PtIn2 (Fm-3m): theory against experiment

Lattice constant a
- lab: 6.35 Å (C1 (fluorite or antifluorite type))
- calculated, DFT-r2SCAN: 6.406 Å
- calculated, DFT-PBEsol: 6.373 Å
- calculated, DFT-PBE: 6.466 Å

Volume
- lab: 21.48 Å³/atom (diffraction)
- lab: 21.37 Å³/atom (diffraction)
- calculated, DFT (LDA): 21.05 Å³/atom
- calculated, DFT-HSE06: 21.9 Å³/atom
- calculated, MS2: 21.45 Å³/atom
- calculated, DFT-PBEsol: 21.57 Å³/atom
- calculated, revTPSS: 21.46 Å³/atom
- calculated, RPBE: 23.09 Å³/atom
- calculated, revPBE: 22.93 Å³/atom
- calculated, SevenNet-l3i5 (machine-learned potential): 22.71 Å³/atom
- calculated, SOGGA: 21.34 Å³/atom
- calculated, DFT-PBE: 22.64 Å³/atom
- calculated, DFT-r2SCAN: 21.89 Å³/atom
- calculated, MS-PBEl: 21.78 Å³/atom
- calculated, LAK: 23.24 Å³/atom
- calculated, MACE-MPA-0 (machine-learned potential): 22.65 Å³/atom

Melting point
- lab: 1039 °C, or 1312 K (CaF2 type (C1), incongruent, peritectic)
- calculated, PET-MAD corrected by r2SCAN, by thermodynamic integration: 1343 K

Density
- lab: 10.94 g/cm³ (damiaoite, given as specific gravity)
- calculated, DFT-PBEsol: 10.9 g/cm³
- calculated, revTPSS: 10.96 g/cm³
- calculated, DFT-r2SCAN: 10.74 g/cm³
- calculated, r2SCAN+rVV10: 10.89 g/cm³
- calculated, DFT-PBE: 10.38 g/cm³